Calculated properties

| crystal | space group | system | experiment | method | volume [Å³/atom] |
|---|---|---|---|---|---|
| B2TcV | #38 | - | - | r2SCAN | 9.3 |
| Cs3Li2Au3Se4 | P2/m | - | - | r2SCAN+rVV10 | 31.4 |
| AuCsO2 | #62 | - | - | PBE | 26.5 |
| AgSe4Tl2V | #70 | - | - | r2SCAN+rVV10 | 27.5 |
| ordered RuGa0.5Al1.5 | #5 | - | - | r2SCAN | 13.8 |
| α-GeTe | R3m | - | GeTe (Fm-3m): volume = 26.81 Å³/atom (diffraction) | LDA | 25.6 |
| BKS4Si | #23 | - | - | r2SCAN | 23.8 |
| AlHIn2STe3 | #8 | - | - | r2SCAN | 32.7 |
| Ti5Si3 | I4/mcm | - | Ti5Si3 (P63/mcm): volume = 15.57 Å³/atom (diffraction) | r2SCAN | 15.4 |
| BCaKO3 | #15 | - | - | r2SCAN | 13.4 |
| KTaTe3 | #194 | - | KTaTe3 (P21/c): volume = 33.06 Å³/atom (293 K, diffraction) | r2SCAN | 34.7 |
| BaNi3O4 | #15 | - | - | r2SCAN+U | 12.7 |
| AlHfPt | #194 | - | - | r2SCAN | 17.1 |
| CHfN3Nb2Sc | #156 | - | - | r2SCAN | 11.1 |
| ScPt2Ge | Cmcm | - | - | r2SCAN | 16.6 |
| CrF6NiRb | #74 | - | - | r2SCAN | 14.7 |
| Bi6Ca3Cl8Te2 | #166 | - | - | r2SCAN+rVV10 | 31.7 |
| orthorhombic distrontium silicide | - | - | volume = 33.35 Å³/atom (diffraction) | LAK | 33.6 |
| WC-type zirconium monosulfide | - | no spin | ZrS (P4/nmm): volume = 19.88 Å³/atom (diffraction) | r2SCAN | 17.9 |
| ArF6Tl2 | #225 | - | - | r2SCAN | 18.1 |
| lithium aluminum sulfate (LiAl(SO4)2) | #1 | - | - | r2SCAN | 11.1 |
| Al2NiRe | #139 | - | - | r2SCAN | 13.0 |
| NiMnSe2 | Pmma | - | - | r2SCAN+rVV10 | 17.7 |
| ReNiP | Pnma | - | - | r2SCAN | 11.9 |